HSE run on rhombohedral CuScO₂, -0.8% strain applied along the [11̄00] axis finished: theoretical energy band gap = 3.58 eV [measured: unstrained CuScO2 (3-layer polytype, R-3m): optical gap 3.88 eV (powder, UV-vis absorption spectra)]
HSE06+D3(BJ) run on Zr₂PSeS [P2/m, #10] finished: average DOS within approximately ±0.4 eV of the Fermi level = 0.252 states/eV per atom, VRH shear modulus G = 42.70 GPa, Hill-averaged Young's modulus = 104.8 GPa, maximum zone-centre phonon frequency ω_max of the modelled cell = 411.9 cm⁻¹, mixing energy relative to Zr₂PS₂ and Zr₂PSe₂ in the R3̄m structure = 0.905 meV/atom, Poisson's ratio (Hill) = 0.227